PET-MAD-S 1.6+D3(BJ) (machine-learned potential) gives α-BeCl2 (space group #72) a volume of 21.6 Å³/atom. Measurements on it find a volume of 22.58 Å³/atom (diffraction). HSE06 gives BeOsGe (space group #107) (same cell size and shape as BeOsSi) a computed smallest direct gap of 2.353 eV. SevenNet-0+D3(BJ) (machine-learned potential) gives Hf2SnS4Se2 (space group #8) (remark: without LO-TO splitting) a highest zone-center phonon frequency of 306 cm-1. SevenNet-0 (machine-learned potential) predicts that ordered GeS1.5Te0.5 (space group #156) (remark: doubtful: it includes the strain energy of another functional's geometry) has a formation energy of -0.19 eV/atom. r2SCAN gives ScSnTe (space group #129) (under an applied pressure of 1 GPa) a density of states within about 0.2 eV of the Fermi level of 0.451 states/eV per atom. r2SCAN+SOC gives Pt2PdZn4 (space group #139) a density of states within about 0.2 eV of the Fermi level of 0.238 states/eV per atom. r2SCAN+SOC gives CsRbLiGaH6 (space group #156) a computed smallest direct gap of 1.988 eV. PBEsol gives Y2InGe (space group #38) (same cell size and shape as La2InGe) a density of states within about 0.2 eV of the Fermi level of 0.738 states/eV per atom, a mean Fermi velocity of 3.465 10⁵ m/s, a Drude plasma energy (mean over directions) of 3.127 eV and a resistivity times mean free path, ρλ (mean over directions) of 19.57 10⁻¹⁶ Ω m². evGW0@r2SCAN predicts that Ga2SeTe2 (space group Cc) has a computed smallest direct gap of 2.327 eV. In experiments on Ga2SeTe2 (defect zincblende with ordered vacancy planes, F-43m), the band gap is 1.22 eV (optical transmission and reflectance). rVV10 gives V4Se5S3 (space group Cm) a bulk modulus of 37 GPa. PET-OMat-S (machine-learned potential) gives chalcopyrite LiInTe2 (space group I-42d) (+0.8% biaxial strain in the (110) plane) an energy relative to the unstrained cell of 0.602 meV/atom and a mean in-plane stress, positive in tension of 0.329 GPa. revPBE0 gives ordered In0.4Al0.6As (space group #119) a computed band gap of 2.43 eV.